formula & symmetry & case & theory & remark & result & experiment \\
\hline
InAlP$_{2}$ & R3m, #160 & neutral Al-site vacancy (site 3 of 4), supercell of 48 atoms & PBE+D3(BJ) & doubtful: the moment doesn't fit the electron count, so bands are partly filled on this k-mesh & theoretical maximum bandgap in the neighbourhood of the Fermi energy 0.752 eV; theoretical E$_{gap}$ (HOMO-LUMO) 0.000 eV & In0.5Al0.5P (zincblende random alloy, F-43m): smallest direct gap 2.6 eV (film, low-temperature optical absorption) \\
Fe$_{6}$Co$_{3}$PdNi$_{2}$ & Cmmm, #65 & Fe-site Ru (next to 4 Co, 4 Fe and 4 Ni), dopant: Ru, 8.33% & DFT-PBEsol & - & density of electronic states g(E) within roughly 0.4 eV on either side of the Fermi level 1.102 states/eV per atom; spin polarization near the Fermi level -16.13 %; net spin magnetization integrated over the cell 38.65 μ_B; maximum local spin moment 2.610 μ_B & - \\
GeSnO$_{4}$ & Cmmm, #65 & (010) slab, 9.8 Å thick & HSE06@PBE & - & EA 6.06 eV & - \\
Ti$_{2}$NbN$_{3}$ & Immm, #71 & (001) slab, 4.6 Å thick & DFT-PBE & - & surface formation energy 2.54 J/m2 & - \\